Calculated properties

Calculations on a thin (100)-oriented layer of ordered Sn0.5Ge0.5 (t ≈ 11 Å, outermost Sn atoms replaced with Pb) with DFT (PBE) yield a work function of 3.81 eV.

With r2SCAN meta-GGA, we obtain for orthorhombic HfNb3O8 [Immm] a lattice constant a of 6.917 Å, a lattice constant b of 6.924 Å and a lattice constant c of 12.06 Å.

Experiment gives the (110) surface of InP (F-43m) an electron affinity of 4.4 eV ((110) face, derived from the photoelectric threshold). Calculations on the (110) surface of zinc-blende InP [F-43m] (4.2 Å film) with DFT (PBE) yield an electron affinity of 3.57 eV.

With r2SCAN meta-GGA, we obtain for trigonal InSc2Y3N6 [P3m1] a lattice constant a of 3.354 Å and a lattice constant c of 16.26 Å.

In the lab, Ga2O3 (C2/m) shows a volume of 10.44 Å³/atom (273 K, diffraction). Calculations on α-Ga2O3 [R-3c] with r2SCAN meta-GGA yield a volume of 9.7 Å³ per atom.

In the lab, CuSrO2 (Cmcm) shows a = 3.574, b = 16.332, c = 3.911 Å (orthorhombic, zigzag Cu-O chains, powder X-ray diffraction, on the paper's own axes) and a density of 5.32 g/cm³ (single crystal, X-ray density). Calculations on orthorhombic CuSrO2 [Cmcm] with DFT (PBE) yield a lattice constant a of 3.646 Å, a lattice constant b of 16.23 Å, a lattice constant c of 3.986 Å, a density of 5.160 g/cm³, a mean distance to the nearest neighbour of 2.050 Å and a shortest distance between two atoms of 1.907 Å.

Calculations on Ni2Cu3 [I4/mmm] with DFT (PBE) (remark: doubtful) yield a density of states within about 0.2 eV of the Fermi level of 0.800 states/eV per atom.

Calculations on Cu substituting for Ni in PtNiGe [Pmmn] (12.5% Cu) with DFT (PBEsol) yield a lattice constant a of 2.799 Å, a lattice constant b of 3.708 Å, a lattice constant c of 7.951 Å, a mean distance from the doped site to its 13 nearest neighbours of 2.657 Å and a change in volume per atom of 0.636 %.

When In (I4/mmm) is measured, the mean surface energy is 0.63 J/m² (generally measured just below melting point). With DFT-LDA, we obtain for a (001)-oriented face-centered tetragonal indium metal surface (6.8 Å thick layer) (remark: doubtful: it includes the strain energy of another functional's geometry) a surface energy of 0.55 J/m².

With DFT-LDA, we obtain for a neutral Mo-site vacancy (V_Mo) in hexagonal MoHfN2 [P-6m2] (32-atom supercell, elemental reference states) (remark: doubtful: it includes the strain energy of another functional's geometry) a formation energy of 0.49 eV.

With PET-OMAD-S (machine-learned potential), we obtain for a (11-20)-oriented LiNbO3-type zinc metagermanate surface [R3c] (10.1 Å thick layer) a surface energy of 1.19 J/m².

With DFT (PBE), we obtain for the (11-20) surface of HfMoC [P3m1] (6.3 Å film) a mean distance to the nearest neighbour of 2.096 Å, a distance between the film's outermost nuclei of 4.734 Å and a shortest distance between two atoms of 1.984 Å.

Calculations on the (0001) surface of hcp Y [P63/mmc] (8.4 Å film) with DFT-LDA yield a density of states within about 0.2 eV of the Fermi level of 1.899 states/eV per atom.

With DFT (PBE), we obtain for the (010) surface of VGeO4 [Cmmm] (12.9 Å film) a mean distance to the nearest neighbour of 1.871 Å, a distance between the film's outermost nuclei of 12.17 Å and a shortest distance between two atoms of 1.794 Å.

With DFT (PBEsol), we obtain for a (110)-oriented tetragonal Al4Ni3Pt surface [P4/mmm] (6.1 Å thick layer) a surface energy of 1.64 J/m².

With MACE-MPA-0+D3(BJ) (machine-learned potential), we obtain for neutral H in an interstitial position (H_i) in orthorhombic hafnium germanate [Cmmm] (24-atom supercell, elemental reference states) a formation energy of -0.39 eV.

With r2SCAN meta-GGA, we obtain for a (11-20)-oriented rhombohedral ordered Ba0.5Sr0.5O surface [R-3m] (9.6 Å thick layer) an ionization energy of 2.88 eV.

With HSE06 hybrid DFT, we obtain for monoclinic Al2GaYN4 [C2/m] a computed smallest direct gap of 3.067 eV.

With PET-OMat-S (machine-learned potential), we obtain for hexagonal AgCu3Co4 [P-6m2] a shear modulus (Hill average) of 56.70 GPa, a Young's modulus (Hill average) of 151.7 GPa, an elastic constant C11 of 256.7 GPa, an elastic constant C12 of 144.4 GPa, an elastic constant C13 of 86.73 GPa and an elastic constant C33 of 258.4 GPa.

With r2SCAN meta-GGA, we obtain for a neutral La-site vacancy (V_La) in rhombohedral Ni2LaSi [R-3m] (calculated in a cell of 32 atoms) a density of states within about 0.4 eV of the Fermi level of 0.648 states/eV per atom.

With PET-OMat-S (machine-learned potential), we obtain for orthorhombic GaAl2P3 [Cmc2_1] a volume of 20.9 Å³ per atom.

Calculations on a (101) film of Co2B (about 8 Å thick, with C for the outermost B) with optB88-vdW yield a magnetic moment of 0.65 μB per atom.

With DFT-LDA, we obtain for the (001) surface of InGaS3 [C2/m] (21.0 Å film) (remark: doubtful: it includes the strain energy of another functional's geometry) a surface energy of 0.87 J/m².

With WC, we obtain for a (110)-oriented wolfram surface (11.2 Å thick layer) a density of states within about 0.2 eV of the Fermi level of 0.708 states/eV per atom.